Calculated properties

Crystal  Space group  System  Functional  Result  experiment
MoNbTiSi  P4mm, No. 99  -  hybrid DFT (HSE06)  ΔEf -0.4 eV per atom  -
NiAs-type PtSn  P63/mmc  -  DFT (r2SCAN)  cell volume per atom 20 A^3/atom  volume 19.91 Å³/atom (diffraction)
Re2As3P5  P1, No. 1  -  DFT (PBEsol)  incompressibility 147 GPa  -
Mn3Ti2Lu  P4/mmm, No. 123  -  MACE-MPA-0 (machine-learned potential)  ΔEf -0.1 eV per atom  -
AlGa2BAs4  I-42m, No. 121  -  GFN1-xTB (tight binding)  polycrystalline shear modulus in the Voigt-Reuss-Hill approximation 38.79 GPa; Young's modulus (Voigt–Reuss–Hill average) 99.23 GPa; C11 113.0 GPa; C12 54.73 GPa; C13 57.66 GPa; C33 107.7 GPa  -
MgCu2GeTe4  I-42m  +4.5% biaxial strain in the (001) plane  DFT (r2SCAN)  lattice constant a 6.445 Å; lattice parameter c 11.29 Å; ρ 5.199 g/cm³; average nearest-neighbor distance 2.648 Å; shortest bond length from Te to its first coordination sphere 2.611 Å; longest Te–X distance (X = first-shell neighbor) 2.867 Å  -
TeO3  R-3c  -1% biaxial strain in the (0001) plane  PET-MAD-S 1.6+D3(BJ) (machine-learned potential)  cell volume per atom 11 A^3/atom  unstrained TeO3 (R-3c): volume 11.27 Å³/atom (diffraction)
Hg2Cd3S5  R3m, No. 160  -2% uniaxial strain along [0001]  SevenNet-l3i5+D3(BJ) (machine-learned potential)  strain energy per atom 1.597 meV per atom; uniaxial normal stress (compression negative) -0.963 GPa  -